First-principles data

Compound, Space group, Method, Modulus of rigidity [GPa], Young's modulus (Y) [GPa], Poisson's ratio, ρ [g/cm3], B [GPa], Universal anisotropic index, expt.
lanthanum zinc germanide (La3Zn2Ge4), C2/m, r²SCAN, 54.5, 132, 0.21, 6.71, 76.3, 0.15, -
C6H12F6O8S4Sr, C2/c, r2SCAN+rVV10, 8.6, 21.7, 0.26, 2.19, 14.8, 0.48, -
barium calcium telluride (BaCaTe2), R-3m, r2SCAN+rVV10, 21.7, 54.4, 0.25, 4.82, 36.6, 0.98, -
barium manganese selenide (BaMn2Se3), Cmcm, r2SCAN+rVV10, 25.0, 63.9, 0.28, 5.42, 47.6, 0.28, -
cadmium vanadium oxide (Cd2V2O7), P-1, r²SCAN, 38.2, 103, 0.35, 5.17, 109, 0.61, -
Hf3N2, R-3c, r²SCAN, 138, 344, 0.24, 13.5, 224, 0.00, -
magnesium palladium fluoride (MgPdF6), R-3, r²SCAN, 32.8, 76.9, 0.17, 4.23, 35.3, 2.7, "density = 4.21 g/cm³ (LiSbF6 type, X-ray)"
perovskite YTiO3, Pnma, r2SCAN+U, 76.4, 202, 0.32, 5.28, 185, 0.17, "bulk modulus = 163 GPa (orthorhombic perovskite (GdFeO3 type), 295 K, synchrotron powder XRD in diamond-anvil cell)"